Simulation summary

According to r²SCAN, the (001) facet of layered perovskite Sr2MoO4 (remark: on (001), nearest to O and Sr) has a dissociation barrier of adsorbed H2 (r2SCAN) of 0.13 eV, a dissociative adsorption barrier of gas-phase H2 (r2SCAN) of 0.03 eV and a transition-state energy ETS for dissociative adsorption of H2 (r²SCAN) of 0.03 eV.
According to the study of doping limits (r2SCAN, against HSE06's band edges), ScIn3S6 [R3] has an n-type Fermi-level pinning position below the conduction band edge of -0.17 eV, a p-type doping limit relative to the valence band maximum of 0.79 eV and a larger of the n-type and p-type doping limits of 0.79 eV.
At the r²SCAN level, Al1 B6 O18 Sr6 Y1 [R-3] shows a net magnetization of 0.00 Bohr magnetons per atom.
At the r²SCAN level, the (0001) facet of Co3 Pd2 Ru1 [R3m] shows a H2O adsorption energy ΔE_ads in the molecular state from r2SCAN of -0.28 eV.
According to r2SCAN+rVV10, Li1 Se8 Ta4 [C2/m] has a crystallographic density Dx of 8.29 g/cm3, an E_compound − E_competing phases of -7 meV/atom, an E_coh of 5.38 eV/atom and a Fermi-level density of states of 0.33 per eV per atom.
At the HSE06 level, Cu16 La7 O32 Sn1 [P1] shows an E_form of -1.58 eV/atom.
According to r²SCAN, BaHf2TiN4 [R-3m] has a crystallographic density Dx of 9.60 g/cm3, an E_compound − E_competing phases of 106 meV/atom, an E_coh of 6.47 eV/atom and a Fermi-level density of states of 0.29 per eV per atom.
According to r²SCAN, As1 K1 [P212121] has a cell volume per atom of 31.4 A^3/atom. Experiment gives it a volume of 34.11 Å³/atom (diffraction).
At the r2SCAN+rVV10 level, C28 O6 Sr9 [P312] shows a net magnetization of 0.00 Bohr magnetons per atom.
According to r2SCAN+rVV10, In4 Se5 Te1 [P2] has a cell volume per atom of 26.9 A^3/atom.
At the r2SCAN, with faces that a learned potential relaxed and DFT didn't level, Co6 Cs1 Ge8 [P6/mmm] shows an E_form of a 5 nm particle from MLFF-relaxed slabs not re-relaxed in DFT of 0.097 eV/atom.
At the r2SCAN+rVV10 level, Cs1 I2 Li1 [Cmc21] shows a calculated E_gap of 4.40 eV.
According to r²SCAN, the (111) facet of Al5 Ge1 [Cmmm] has a vacuum work function of 4.09 eV.
According to HSE06, Sr2Pt(OH)2S2 [C2/m] has a calculated smallest valence-to-conduction band separation at the same k-point of 2.63 eV.
According to r2SCAN+rVV10, the (110) facet of Ba2 Bi4 Li4 Sr1 [Immm] has a surface energy per unit area of 0.65 J/m2.
At the r²SCAN level, actinium phosphide [Fm-3m] shows a crystallographic density Dx of 6.83 g/cm3, an E_compound − E_competing phases of -247 meV/atom and an E_coh of 5.22 eV/atom.
According to HSE06 with spin-orbit coupling where it matters, at 300 K, H3 Mg2 P3 Zn1 [C2] (carriers: holes) has a hole density-of-states effective mass (HSE06) of 1.21 m_e.
At the r2SCAN0 level, BiSc7In8F48 [R-3] shows a calculated E_gap of 7.74 eV.
At the PBEsol level, La3 Pb2 Pd3 [P63/mcm] shows a crystallographic density Dx of 9.36 g/cm3, an E_compound − E_competing phases of 189 meV/atom and a Fermi-level density of states of 0.74 per eV per atom.
According to r²SCAN, Au6 Mg2 Pd17 Ti3 [R-3m] has a cell volume per atom of 15.5 A^3/atom.
According to r2SCAN+U, Al2 Ge1 Ni1 O6 [Pna21] has a calculated smallest valence-to-conduction band separation at the same k-point of 3.68 eV and a calculated energy gap including spin-orbit interaction of 3.67 eV.
According to r2SCAN+rVV10, As6 Ge5 O25 [R-3] has an energy of the next band above the CBM at the same k-point, relative to the CBM of 1.84 eV, a closest approach in energy of the top valence band to the next lower band around the VBM of 0.00 eV, a mh* along the lightest direction of 3.75 m_e, an effective hole mass mh* along the direction of largest mass of 10.05 m_e, a splitting between the spin-up and spin-down valence band maxima of 0.00 eV and an energy separation to the next band at the valence band maximum of 0.00 eV.
According to HSE06, Ca2 Cr1 Mg1 N4 [I-4] has a calculated E_gap of 2.35 eV.
According to r²SCAN, B16 Hg2 Pb1 Ti10 [P3m1] has a crystallographic density Dx of 6.84 g/cm3, an E_compound − E_competing phases of 24 meV/atom, an E_coh of 6.08 eV/atom and a Fermi-level density of states of 0.21 per eV per atom.